Computed values

YbAl2 (space group Fd-3m) by r2SCAN => heat of formation -0.49 eV/atom
ScAg3 (space group Pm-3m) by r2SCAN => heat of formation -0.06 eV/atom
Au3CsO2 (space group Cmcm, orthorhombic) by r2SCAN+rVV10 => heat of formation -0.41 eV/atom
Li2MnS2 (space group I212121) by r2SCAN => heat of formation -1.33 eV/atom
CrIr4V2Zn (space group P4/mmm, tetragonal) by r2SCAN => heat of formation -0.43 eV/atom
F6LiLuRb2 (space group P6_3mc, hexagonal) by HSE06 => heat of formation -3.44 eV/atom
FeO3Sb (space group P4mm, tetragonal) by PBE+U => heat of formation -1.51 eV/atom
EuAgP (space group P63/mmc) by r2SCAN => heat of formation -0.90 eV/atom
tetragonal BaO2 by r2SCAN => heat of formation -2.09 eV/atom; vs expt.: formation enthalpy -634.2 kJ/mol (298 K, Kubaschewski thermochemical tables)
CaKP (space group P4/nmm, tetragonal) by PBE => heat of formation -0.81 eV/atom
Fe13SbY6 (space group I4/mcm, tetragonal) by r2SCAN => heat of formation -0.19 eV/atom
RbVWBr6 (space group P3) by r2SCAN+U+rVV10 => heat of formation -1.12 eV/atom
Ba2Bi2S3Te2 (space group P-4m2, tetragonal) by r2SCAN+rVV10 => heat of formation -1.21 eV/atom
AuGd3N (space group Pm-3m, cubic) by r2SCAN => heat of formation -1.01 eV/atom
Cd2CsNaS3 (space group R3m, rhombohedral) by HSE06 => heat of formation -0.93 eV/atom
B4OsW (space group P-6m2, hexagonal) by PBE => heat of formation -0.29 eV/atom
AgPS4Zn (space group I-4, tetragonal) by r2SCAN => heat of formation -0.47 eV/atom
MnNiS2 (space group Pmma, orthorhombic) by r2SCAN => heat of formation -0.76 eV/atom
Cu2MgSe4Si (space group Pmn2_1, orthorhombic) by PBE => heat of formation -0.53 eV/atom
Cl6NaNb (space group P312, trigonal) by r2SCAN+rVV10 => heat of formation -1.71 eV/atom
HMoO2 (space group R3m, rhombohedral) by r2SCAN+U => heat of formation -1.62 eV/atom
BeNiO3 (space group R3m, rhombohedral) by r2SCAN+rVV10 => heat of formation -1.70 eV/atom
Mg2NiSi (space group P63/mmc) by r2SCAN => heat of formation -0.28 eV/atom
FeCrO2(OH)2 (space group Cc) by r2SCAN+U => heat of formation -1.70 eV/atom